Computed values

When La3 N6 Nb2 in I4/mmm, no. 139 is calculated with r2SCAN, the total magnetic moment per atom is 0.00 μB per atom. We ran r2SCAN+rVV10 on Ag1 I1 S2 Se2 W2 in Pc, no. 7 and found that its total magnetic moment per atom is 0.00 μB per atom. When Be4 Co1 Cu1 O6 in P63/mmc, no. 194 is calculated with r2SCAN+U, the total magnetic moment per atom is 0.00 μB per atom. When Sr5LaAlHf3Ge2O18 in C2 is calculated with r2SCAN, the total magnetic moment per atom is 0.00 μB per atom. When CrGeTe3 (R-3) is measured, the net moment is 0.6 μB/atom (roughly, at 2 K, by SQUID magnetometry, on a single crystal). We ran r2SCAN+rVV10 on CrGeTe3 (chromium germanium tritelluride) in R-3, no. 148 and found that its total magnetic moment per atom is 0.60 μB per atom. We ran SCAN on CaWO4 (calcium wolframate) in I41/a, no. 88 and found that its total magnetic moment per atom is 0.00 μB per atom. We ran r2SCAN+rVV10 on Mo13 N24 in R-3m, no. 166 and found that its total magnetic moment per atom is 0.00 μB per atom. We ran r2SCAN on B2 C1 Ti1 V1 in R3m, no. 160 and found that its total magnetic moment per atom is 0.00 μB per atom. We ran r2SCAN+D4 on H2 N3 Th2 in R-3m, no. 166 and found that its total magnetic moment per atom is 0.00 μB per atom. When Co2HfTe2 in P-3m1 is calculated with r2SCAN, the total magnetic moment per atom is 0.00 μB per atom. We ran r2SCAN+rVV10 on KNaIn2Te4 in P4/mcc and found that its total magnetic moment per atom is 0.00 μB per atom. When Cl2 Mg2 O2 in P-3m1, no. 164 is calculated with r2SCAN+rVV10, the total magnetic moment per atom is 0.00 μB per atom. When Al7 Ga2 Mn8 Sn1 in P4/nmm, no. 129 is calculated with r2SCAN, the total magnetic moment per atom is 0.00 μB per atom. When B2 Mo1 W1 in Pmc21, no. 26 is calculated with r2SCAN, the total magnetic moment per atom is 0.00 μB per atom. As measured, ZnO (P63mc) has a saturation moment per atom of 0.0045 μB (298 K, defect-induced magnetism, 480 nm thick film, maximum versus thickness; bulk is diamagnetic, SQUID magnetometry). We ran r2SCAN on ZnO (zinc monoxide) in Cmcm, no. 63 and found that its total magnetic moment per atom is 0.00 μB per atom. We ran r2SCAN on As2 Cd1 Mg1 Se1 Sr2 in R3m, no. 160 and found that its total magnetic moment per atom is 0.00 μB per atom. We ran PBEsol on Hf3V2N6 in R-3m and found that its total magnetic moment per atom is 0.00 μB per atom. We ran r2SCAN on Co1 Li5 N3 in Pmmn, no. 59 and found that its total magnetic moment per atom is 0.00 μB per atom. We ran MS2 on Zr3CuBe5 in P-62m and found that its total magnetic moment per atom is 0.00 μB per atom. We ran HSE06 on Lu2 Np1 O8 Pa1 in I-4m2, no. 119 (remark: the magnetic order is undecided) and found that its total magnetic moment per atom is 0.17 μB per atom. We ran r2SCAN+rVV10 on O16 Re1 Tc3 Tl2 in P-1, no. 2 and found that its total magnetic moment per atom is 0.00 μB per atom. We ran HSE06 on brownmillerite C2A and found that its total magnetic moment per atom is 0.00 μB per atom. When Li2 Mg30 O39 Zn8 in P4/mmm, no. 123 is calculated with r2SCAN, the total magnetic moment per atom is 0.00 μB per atom. We ran r2SCAN+rVV10 on Pd1 Se4 Te8 Zn11 in P1, no. 1 and found that its total magnetic moment per atom is 0.00 μB per atom. We ran HSE06 on Cs4TlPb2BiF12 in P21/m and found that its total magnetic moment per atom is 0.00 μB per atom. We ran r2SCAN on Al1 Mg2 O5 Sc1 in Cmcm, no. 63 and found that its total magnetic moment per atom is 0.00 μB per atom. When Ac1 Nb1 O4 in Cc, no. 9 is calculated with HSE06, the total magnetic moment per atom is 0.00 μB per atom. When SrFeO3 (Pm-3m) is measured, the saturation moment per atom is 0.7 μB (in a saturating field, 4 K, pulsed-field magnetization along [111]). We ran r2SCAN+U on SrFeO3 in R3m (remark: the magnetic order is undecided) and found that its total magnetic moment per atom is 0.00 μB per atom. We ran r2SCAN+rVV10 on Rb3BAs2 in Immm and found that its total magnetic moment per atom is 0.00 μB per atom. When Ag1 B2 Li1 S4 in I-4, no. 82 is calculated with r2SCAN, the total magnetic moment per atom is 0.00 μB per atom. We ran r2SCAN+D4 on Cd2 Ge1 I6 in P-3m1, no. 164 and found that its total magnetic moment per atom is 0.00 μB per atom. We ran r2SCAN+rVV10 on F2 Ge3 Se5 in P-1, no. 2 and found that its total magnetic moment per atom is 0.00 μB per atom.